In the lab, unstrained LaAlO3 (R-3c) shows a band gap of 5.6 eV (single crystal, optical measurement). Within PBE+D4, cubic lanthanum aluminate (space group No. 221) ((111) biaxial strain, ε = +1%) is found to have a calculated Eg^dir of 3.549 eV. When unstrained AlH3 (Pnnm) is measured, the volume is 9.52 Å³/atom (293 K, diffraction). alpha-aluminum hydride ((0001) biaxial strain, ε = -0.8%) was studied in MACE-MPA-0 (machine-learned potential), where its average volume per atom equals 8.8 Å³ per atom.